Calculations on a neutral Ti interstitial in Ti2Ge in P4/nmm (24-atom cell, Ti-rich) with PBEsol yield an energy of formation of 3.23 eV. With r²SCAN, we obtain for a neutral interstitial F atom in spinel manganese dioxide (supercell size: 24 atoms) (remark: not the ground state) a maximum host-atom displacement of 0.262 Å. Calculations on the (010) face of ordered Mg0.2Cd0.8Se in #8 (film 6.4 angstroms in thickness) with HSE12s yield a computed Eg (direct) of 2.596 eV. With r²SCAN, we obtain for Nb substituting for Ir in Sr4IrO6 in R-3c (1 in 4) a lattice parameter along the a axis of 9.772 Å, a lattice parameter c of 11.91 Å, an average bond length at the dopant site (6 nearest neighbors) of 2.009 Å and a change in cell volume per atom of 0.967 %. With MACE-MPA-0 (machine-learned potential), we obtain for AlB2-type tungsten diboride in #191 an average volume per atom of 8.8 Å3/atom. Measurements on it find a volume of 8.03 Å³/atom (diffraction). Calculations on Ni incorporated on the Si sublattice in silicon monotelluride in #166 (1 of 14 replaced) with r²SCAN yield a density of electronic states g(E) within roughly 0.4 eV on either side of the Fermi level of 0.278 states/eV per atom. With PBEsol, we obtain for V3Mn2Co in #123 a formation enthalpy of -0.24 eV atom⁻¹. Calculations on the (001) surface of Nb2Pt3 in Immm (7.1 Å film) with PBEsol yield a density of electronic states g(E) within roughly 0.2 eV on either side of the Fermi level of 1.632 states/eV per atom. Calculations on a neutral missing Ag atom (site 1 of 3) in Ag6Zn6Sn in #12 (supercell size: 26 atoms, reference: pure elements) with PET-OMat-S (machine-learned potential) yield an energy of formation of 0.52 eV. With HISS, we obtain for the (110) surface of HfTi4C5 in C2/m (8.8 Å film) a density of electronic states g(E) within roughly 0.2 eV on either side of the Fermi level of 0.080 states/eV per atom. With r2SCAN+SOC, we obtain for a neutral Y-on-Pd antisite defect (4-fold site) in YPd6Ga4 in #187 (supercell size: 33 atoms, reference: pure elements) (remark: doubtful: it includes the strain energy of another functional's geometry) an energy of formation of 1.53 eV. Calculations on the (010) face of IrRhAl4 in #12 (film 7.1 angstroms in thickness) with vdW-DF3-opt2 yield a WF of 4.69 eV. With HISS, we obtain for a two-dimensional (2D) nanosheet of ordered Hf0.5Ti0.5PtSe4 in #5 (number of layers: 1) (remark: doubtful: the result may have an error that comes from the set-up or the analysis) a conduction band minimum below the vacuum level of 4.52 eV. With PBEsol, we obtain for the (0001) face of Ru4Rh in #164 (film 21.3 angstroms in thickness) a surface energy per unit area of 2.33 J/m². Calculations on F incorporated on the O sublattice in Y3O in #167 (1 of 8 replaced) with LDA yield a density of electronic states g(E) within roughly 0.4 eV on either side of the Fermi level of 1.107 states/eV per atom. With LDA, we obtain for the (110) surface of YAg2In in Fm-3m (4.9 Å film) a density of electronic states g(E) within roughly 0.2 eV on either side of the Fermi level of 0.522 states/eV per atom.